Formula	Space group	System	observed	Theory	Remark	Result
tetragonal PdF2	-	-	volume = 13.64 Å³/atom (diffraction)	DFT-LDA	doubtful: a missing or small moment may come from starting with too little spin, or none	volume per atom 13 Å3/atom
tetragonal HgCd6Te7	I-4m2, no. 119	-	-	Stillinger-Weber (force field)	-	Voigt–Reuss–Hill shear modulus 19.07 GPa; E_Hill 49.78 GPa; C11 70.20 GPa; C12 24.86 GPa; C13 32.70 GPa; C33 62.29 GPa
hexagonal MoO3	P6/mmm, no. 191	-	MoO3 (Pnma): refractive index = 2.3	GGA-PBEsol	-	optical reflectivity at a wavelength of 589 nm 38.08 %; refractive index at 589 nm 3.902; optical constant k at λ = 589 nm 1.085; refractive index at 193 nm 2.232; optical constant k at λ = 193 nm 2.495
AuIn2SnBi	P3m1	-1.5% biaxial strain in the (0001) plane	-	BLYP	-	average DOS within approximately ±0.2 eV of the Fermi level 0.520 states/eV per atom; E_strain 0.945 meV atom⁻¹; ⟨σ∥⟩ (tension positive) -0.392 GPa
cubic Tl2SnCl6	Fm-3m, no. 225	(001) plane strained biaxially by +1.5%	-	GW (G0W0@PBE)	-	calculated minimum direct energy gap 4.267 eV
H-type La2Si2O7	-	-	-	HSE	-	calculated bandgap energy 6.8 eV
monoclinic SnGeSi4N8	Pm, no. 6	uniaxial strain ∥ [100]: -1%	-	PET-MAD-S 1.6+D3(BJ) (machine-learned potential)	-	volume per atom 11 Å3/atom
rhombohedral Cd5Hg2Te7	R3m, no. 160	(0001) plane strained biaxially by +1.5%	-	PET-MAD-S 1.6 (machine-learned potential)	-	E_strain 3.188 meV atom⁻¹; ⟨σ∥⟩ (tension positive) 0.982 GPa
trigonal CsTlTaCl6	P3m1, no. 156	(0001) plane strained biaxially by +1.5%	-	r2SCAN-L	-	volume per atom 29 Å3/atom
monoclinic Ti3Te4	C2/m, no. 12	-	-	GGA-PBEsol	-	crystal density 6.749 g/cm³; average nearest-neighbour interatomic distance 2.727 Å; a-axis length 14.14 Å; unit-cell parameter b 3.733 Å; cell length c 6.964 Å; ∠(a, c) of the conventional cell 118.9 °
monoclinic SiH4	C2/c, no. 15	-	-	r2SCAN+rVV10	-	calculated bandgap energy 6.7 eV
monoclinic Ni3SbI3	Pm, no. 6	lattice parameters set to Zn3SbI3 values	-	r²SCAN	-	average DOS within approximately ±0.2 eV of the Fermi level 0.693 states/eV per atom; near-EF spin polarization -12.74 %; highest spin magnetic moment among all atomic sites 1.183 μ_B
tetragonal LaPdAuSn2	P4/nmm, no. 129	uniaxial strain ∥ [110]: +0.75%	-	GGA-PBEsol	-	average DOS within approximately ±0.2 eV of the Fermi level 0.402 states/eV per atom; E_strain 0.267 meV atom⁻¹; uniaxial normal stress (compression negative) 0.500 GPa
LuMn6Se8	Fm-3m	+2% uniaxial strain along [111], other dimensions held	-	GGA-PBEsol	not the ground state	average nearest-neighbour interatomic distance 2.524 Å; shortest Se–neighbor distance in the first coordination shell 2.488 Å; d_max from Se to its first coordination shell 2.509 Å
rhombohedral NiV2MoO6	R3, no. 146	-	-	GGA-PBEsol	not the ground state	crystal density 6.086 g/cm³; average nearest-neighbour interatomic distance 1.938 Å; a-axis length 4.814 Å; cell length c 14.38 Å; average nearest-neighbor distance at the 6-coordinate Ni site 2.020 Å
tetragonal Pb2TiO4	I4/mmm, no. 139	-	-	HSE	-	crystal density 8.939 g/cm³; average nearest-neighbour interatomic distance 2.129 Å; a-axis length 3.896 Å; cell length c 12.88 Å; average distance from the Pb site to its first coordination shell 2.551 Å
monoclinic Hf2MoSe6	C2/m, no. 12	-	-	r2SCAN+rVV10	-	crystal density 6.938 g/cm³; average nearest-neighbour interatomic distance 2.624 Å; a-axis length 16.54 Å; unit-cell parameter b 3.683 Å; cell length c 7.618 Å; ∠(a, c) of the conventional cell 107.1 °
monoclinic Ag7AuAl2Sb	Cm, no. 8	-	-	HSE	-	average DOS within approximately ±0.4 eV of the Fermi level 0.249 states/eV per atom
trigonal SrNiSO6	P312, no. 149	-	-	HSE	-	calculated minimum direct energy gap 3.100 eV
CoNi5	C2/m	-2% biaxial strain in the (001) plane	-	PBEsol+DMFT	-	calculated bandgap energy 0.0 eV
tetragonal WMn2Ge	P4/mmm, no. 123	(001) plane strained biaxially by +1.5%	-	HSE	-	average DOS within approximately ±0.2 eV of the Fermi level 0.147 states/eV per atom
tetragonal Ta8Ge	I4/mmm, no. 139	-	-	r²SCAN	-	crystal density 15.84 g/cm³; average nearest-neighbour interatomic distance 2.823 Å; a-axis length 9.636 Å; cell length c 3.434 Å; average nearest-neighbor distance at the 14-coordinate Ge site 3.009 Å
tetragonal GeHfO3	P4mm, no. 99	-	-	HSE	doubtful: two programs disagree under PBEsol	50th-percentile optical transition energy 8.019 eV
orthorhombic Sr4AuCu3	Pmm2, no. 25	-	-	GGA-PBEsol	-	volume per atom 27 Å3/atom